{"formula": "monoclinic Pd5Pt3Ge4Si4", "sg": "Cm", "xc": "DFT (PBE)", "mean nearest-neighbour (NN) distance of palladium for a coordination number of 6 [Å]": 2.574, "mean nearest-neighbour (NN) distance of platinum for a coordination number of 6 [Å]": 2.568}
{"formula": "HfZrO4", "sg": "Pmmn", "case": "(100) surface, 5.4 Å film", "xc": "DFT (PBE)", "surface formation energy [J m-2]": 1.65}
{"formula": "rhombohedral tantalum disulfide (TaS2)", "sg": "R-3m", "case": "2D sheet, 3 layers", "lab value": "TaS2 (P63/mmc): work function = 5.6 eV", "xc": "vdW-DF-cx", "workfunction [eV]": 5.18}
{"formula": "rhombohedral scandium gallium oxide (ScGaO3)", "sg": "R3c", "case": "substitutional zinc on the scandium site, 1 in 8", "xc": "DFT (PBEsol)", "total magnetic moment per cell [Bohr magnetons]": 1, "highest spin moment of any atom [Bohr magnetons]": 0.109}
{"formula": "hcp ruthenium (0001)", "case": "4.3 Å film", "lab value": "work function = 5.52 eV (single crystal, (0001) face, photoemission)", "xc": "DFT (PBE)", "workfunction [eV]": 5.01}
{"formula": "hexagonal LaCu2 intermetallic", "sg": "P6/mmm", "case": "(10-11) face, 10.5 Å film", "xc": "PBE+D3(BJ)", "remark": "doubtful: it includes the strain energy of another functional's geometry", "surface formation energy [J m-2]": 1.33}
{"formula": "Sc2InAlN4", "sg": "C2/m", "case": "(010) surface, 6.4 Å film", "xc": "DFT (PBE)", "ionisation energy [eV]": 3.94}
{"formula": "monoclinic zirconium hafnium titanium oxide (ZrHfTi2O8)", "sg": "P2", "xc": "PBE+U", "mixing enthalpy with respect to C222 ZrTi3O8 and C222 ZrHf3O8 [meV atom⁻¹]": 7.711}
{"formula": "rhombohedral CsKPtCl3Br3 (11-20)", "sg": "R3m", "case": "7.5 Å film", "xc": "r²SCAN+D3(BJ)-ATM", "theoretical lowest direct band-gap energy E_dir [eV]": 2.170}
{"formula": "tetragonal barium strontium titanium oxide (Ba2SrTi3O9)", "sg": "P4mm", "case": "neutral vacancy on the oxygen sublattice (site 5 of 6), 30-atom cell, from the pure elements", "xc": "MACE-MPA-0 (machine-learned potential)", "formation energy E_f [eV]": 5.21}
{"formula": "monoclinic InScGaAlO6", "sg": "Cm", "xc": "DFT (PBE)", "V/N [Å³/atom]": 12.2}
{"formula": "cubic vanadium mercury germanide (V6HgGe)", "sg": "Pm-3", "case": "neutral mercury on the germanium site, 32-atom cell", "xc": "DFT (PBEsol)", "average outward displacement of the defect's nearest neighbors [Å]": 0.121, "max. displacement of host atoms [Å]": 0.127}
{"formula": "trigonal ordered W0.5Mo0.5N", "sg": "P3m1", "xc": "SevenNet-l3i5 (machine-learned potential)", "bulk modulus B [GPa]": 385}
{"formula": "cubic ordered Sn0.5Ge0.5", "sg": "F-43m", "xc": "DFT (PBEsol)", "DOS near E_F (about ±0.4 eV) [states/eV per atom]": 0.074}
{"formula": "monoclinic SbVSe4", "sg": "P2/m", "case": "2D sheet, 1 layer", "xc": "PET-OMat-S (machine-learned potential)", "remark": "doubtful: it includes the strain energy of another functional's geometry", "heat of formation [eV per atom]": -0.40}
{"formula": "CuAl intermetallic", "case": "(110)-oriented film, about 10 Å thick, with Au for the outermost Al", "xc": "PBE+D3", "workfunction [eV]": 4.85}
{"formula": "orthorhombic Ti8CN3 (1 0 0)", "sg": "Cmmm", "case": "3.5 Å film", "xc": "DFT (PBEsol)", "average distance from each atom to its closest neighbor [Å]": 2.009, "z_max − z_min of the slab's atomic positions [Å]": 2.615, "shortest interatomic distance [Å]": 1.981}
{"formula": "MnNiF4", "sg": "Cmmm", "case": "neutral F interstitial, 24-atom cell", "xc": "DFT (PBEsol)", "total magnetic moment per cell [Bohr magnetons]": 11}
{"formula": "Cu", "case": "(110) film, about 9 Å thick, with Pd for the outermost Cu", "xc": "DFT (PBEsol)", "remark": "doubtful", "DOS near E_F (about ±0.2 eV) [states/eV per atom]": 0.497}
{"formula": "monoclinic MoSSe", "sg": "Cm", "xc": "PBE+D3(BJ)", "V/N [Å³/atom]": 18.4}
{"formula": "trigonal SnSi5C6", "sg": "P3m1", "xc": "HSE06 hybrid DFT", "theoretical largest gap near E_F [eV]": 1.741, "theoretical energy gap between occupied and unoccupied states [eV]": 1.741}
{"formula": "tetragonal Th2Al intermetallic", "sg": "I4/mcm", "case": "(1 0 1) face, 9.0 Å film", "xc": "MACE-MPA-0 (machine-learned potential)", "surface formation energy [J m-2]": 1.11}
{"formula": "monoclinic ordered Ge0.25Si0.75", "sg": "Pm", "case": "substitutional phosphorus on the silicon site (site 2 of 9), 1 in 18", "xc": "DFT (PBE)", "a-axis lattice constant [Å]": 6.776, "unit cell dimension b [Å]": 3.911, "cell length c [Å]": 9.512, "average distance from the dopant site to its 4 nearest neighbors [Å]": 2.392, "change in cell volume per atom [%]": -0.695}
{"formula": "monoclinic lanthanum yttrium niobium oxide (LaY5Nb2O14)", "sg": "C2/m", "xc": "r2SCAN meta-GGA", "mean nearest-neighbour (NN) distance of lanthanum for a coordination number of 7 [Å]": 2.550, "mean nearest-neighbour (NN) distance of yttrium for a coordination number of 7 [Å]": 2.375}